## HfZr2GeO8 (Imm2)
DFT (PBEsol) results
me*: 0.62 m_0

## In2Ga2AlP5 (R3m), at 0.5 GPa
SCAN results
V/N: 22.2 Å^3/atom

## WReO6 (P4/mmm), +1.5% biaxial strain in the (001) plane, other dimensions held
r2SCAN meta-GGA results
calculated VBM–CBM gap: 0.00 eV

## WMoTe4 (Pmma)
rev-vdW-DF2 results
E_form: -0.12 eV/atom

## NbW3Te8 (P-6m2)
DFT-LDA results
remark: doubtful: it includes the strain energy of another functional's geometry
E_form: -0.13 eV/atom

## B2 PdAl (Pm-3m)
WC results
average DOS within approximately ±0.2 eV of the Fermi level: 0.315 states/eV per atom
Fermi velocity averaged over the Fermi surface: 9.931 10⁵ m/s

## WMoS4, two-dimensional (2D) nanosheet
SCAN results
electron affinity: 4.04 eV

## lead metaantimonate (R-3m), at 4.5 GPa
B3LYP results
calculated direct band gap: 3.938 eV

## 15R-ZnS (R3m)
r2SCAN meta-GGA results
calculated direct band gap: 2.733 eV
expt.: ZnS (sphalerite, F-43m): band gap 3.6 eV (at Γ)

## W6HgSiSe6 (P-6)
GFN1-xTB (tight binding) results
remark: without LO-TO splitting
highest Γ-point phonon frequency: 246 cm-1

## Ba2HgO3 (C2/c)
PBE0@PBE results
calculated VBM–CBM gap: 3.34 eV

## Ta3W3C2N (P3)
MS2 results
average DOS within approximately ±0.2 eV of the Fermi level: 0.389 states/eV per atom

## orthorhombic germanium monotelluride
DFT (PBEsol) results
remark: doubtful
V/N: 26.5 Å^3/atom
expt.: GeTe (Fm-3m): volume 27.27 Å³/atom (diffraction)

## NbCoCu (Imma)
PET-OMat-S (machine-learned potential) results
V/N: 13.3 Å^3/atom

## CsNaNb2O6 (P4/mmm)
MACE-MPA-0 (machine-learned potential) results
V/N: 13.7 Å^3/atom

## double perovskite Cs2CuBiCl6 (Fm-3m), at 2 GPa
PBE+D3 results
calculated VBM–CBM gap: 0.76 eV

## Pb3ZrNb2O9 (Cmm2)
DFT (PBE) results
density: 8.224 g/cm3
nearest-neighbor distance averaged over all atoms: 2.149 Å
cell length a: 5.891 Å
lattice parameter b: 17.39 Å
unit-cell edge length c: 4.109 Å
average distance from the Nb site to its first coordination shell: 2.014 Å

## Ba4MgCdSn2 (R-3m)
SevenNet-0 (machine-learned potential) results
bulk modulus B0: 20 GPa

## Ga2BiSb3Te9, two-dimensional (2D) nanosheet
DFT (PBEsol) results
E_form: -0.11 eV/atom

## TaMo3S6Se2 (Pm), +2% biaxial strain in the (001) plane
r2SCAN+rVV10 results
average DOS within approximately ±0.4 eV of the Fermi level: 0.229 states/eV per atom

## MgMn2S4 (Fd-3m)
DFT-LDA results
cell length a: 9.758 Å
density: 3.752 g/cm3
nearest-neighbor distance averaged over all atoms: 2.310 Å

## NbWO4 (Pmn21)
DFT (PBE) results
distance from oxygen to the furthest atom in its first coordination sphere: 2.088 Å

## ilmenite-type MgSnO3 (R-3), -0.75% uniaxial strain along [0001]
DFT (PBEsol) results
calculated direct band gap: 2.879 eV

## L12 Fe3Ga (Pm-3m)
DFT (PBEsol) results
remark: without LO-TO splitting
highest Γ-point phonon frequency: 302 cm-1